As measured, Ba2BiNbO6 (double perovskite, R-3) has a smallest direct gap of 3.24 eV (film, UV-vis transmission and reflection). We ran HSE06 hybrid DFT on Ba$_{2}$BiNbO$_{6}$ in R$\bar{3}$ (+2% biaxial strain in the (0001) plane, other dimensions held) and found that its calculated smallest direct gap is 3.273 eV.

We ran HSE06 hybrid DFT on Cd2SnGeP4 in I-4 (+2.4% biaxial strain in the (100) plane) and found that its calculated smallest direct gap is 1.204 eV, its energy relative to the unstrained cell is 8.268 meV/atom and its mean in-plane stress, positive in tension is 2.254 GPa.

We ran mBJ on HfTi$_{2}$GeO$_{8}$ in Imm2 and found that its calculated smallest direct gap is 3.037 eV.

We ran HSE06 hybrid DFT on Na$_{3}$HF$_{2}$ in P$\bar{3}$m1 and found that its calculated smallest direct gap is 6.518 eV and its hole mass (harmonic mean over directions) is 1.708 m_e.

When InAl$_{3}$As$_{4}$ in P3m1 is calculated with RS-DDH, the calculated smallest direct gap is 1.687 eV.

As measured, unstrained TiO2 (anatase, I41/amd) has a smallest direct gap of 3.5 eV. When TiO$_{2}$ in C2/m (on the lattice of HfO2) is calculated with DFT (PBEsol), the calculated smallest direct gap is 2.142 eV.

We ran CAM-B3LYP on RbNaMg$_{2}$P$_{2}$ in P4mm (on the lattice of KNaMg2P2) and found that its calculated smallest direct gap is 4.955 eV.

When Cs2Ga2BrCl5 in P1 (+2% biaxial strain in the (001) plane, other dimensions held) is calculated with DFT (PBEsol), the calculated smallest direct gap is 3.524 eV.

When In$_{2}$ScGaN$_{4}$ in R3m is calculated with DFT-LDA, the calculated smallest direct gap is 1.443 eV.

When Cd$_{2}$Ga$_{2}$S$_{5}$ in P$\bar{3}$m1 is calculated with DD-r2SCANH, the calculated smallest direct gap is 1.926 eV.

When AuCuSb$_{2}$Se$_{4}$ in I$\bar{4}$ is calculated with HSE06 hybrid DFT, the calculated smallest direct gap is 1.008 eV.

When BaSr$_{2}$O$_{3}$ in P$\bar{3}$m1 is calculated with r2SCAN+D3(BJ), the calculated smallest direct gap is 3.159 eV.

When Ag$_{2}$ZnSnS$_{4}$ in Pc (+0.75% biaxial strain in the (001) plane) is calculated with HSE06 hybrid DFT, the calculated smallest direct gap is 1.819 eV, the energy relative to the unstrained cell is 0.688 meV/atom and the mean in-plane stress, positive in tension is 0.632 GPa.

When ZnO2 in Pa-3 (-1.5% biaxial strain in the (001) plane) is calculated with DD-r2SCANH, the calculated smallest direct gap is 5.919 eV.

When Na$_{4}$BaSb$_{2}$ in R$\bar{3}$m is calculated with HSE06 hybrid DFT, the calculated smallest direct gap is 1.391 eV.

When Al$_{4}$NP$_{2}$As in Amm2 is calculated with PBE0, the calculated smallest direct gap is 0.649 eV.